First-principles data

At the PBEsol level, GaAl3N4 (Cm) (under biaxial strain of -2.25% in the (001) plane, other dimensions fixed) shows an average electron effective mass of 0.29 m₀.
According to PBE+D3(BJ), W3MoSe6Te2 (Pmm2) (remark: doubtful: the k-points may have missed a band edge, or a crossing of bands) has an average electron effective mass of 0.63 m₀.
According to r²SCAN+D4, a 2D sheet of indium monosulfide has an average electron effective mass of 0.26 m₀.
According to GFN1-xTB (tight binding), Mo4S3Se5 (Pm) (uniaxial strain ε = -0.5% along [100]) (remark: doubtful: it relaxed to a cell whose proportions differ from the given one's by over 8%) has an average electron effective mass of 0.90 m₀.
At the PBEsol level, SrLa2P2Cl2 (Cc) shows an average electron effective mass of 1.38 m₀.
At the PBE level, SnS2 (Fd-3m) (+1.6% uniaxial strain along [111]) shows an average electron effective mass of 0.40 m₀.
At the GLLB-SC level, HfSi5C6 (P3m1) shows an average electron effective mass of 1.56 m₀.
At the PBEsol level, Al3PAs2 (Imm2) ([010] axis strained by -1.5%, remaining dimensions unchanged) (remark: doubtful) shows an average electron effective mass of 0.31 m₀.
According to optB88-vdW, WMoS4 (P-6m2) (+3% biaxial strain in the (0001) plane, other dimensions held) has an average electron effective mass of 0.63 m₀.
According to PBEsol, Ba2HfZrO6 (Fm-3m) (-3% (001) biaxial strain) has an average electron effective mass of 0.45 m₀.
At the PBE+D3 level, MgZn4Se5 (R3m) shows an average electron effective mass of 0.11 m₀.
At the PBE level, Cs4KF5 (C2/m) shows an average electron effective mass of 0.45 m₀.
At the LAK level, GeSn2N4 (Pm) shows an average electron effective mass of 0.16 m₀.
According to PBE+D3(BJ), cubic zinc telluride has an average electron effective mass of 0.08 m₀. Experiment gives it an electron mass of 0.13 m_e.
At the PW91 level, SnSiO4 (F-43m) shows an average electron effective mass of 0.49 m₀.
According to r²SCAN, Sn9Ge3O16 (C222) (remark: doubtful) has an average electron effective mass of 0.53 m₀.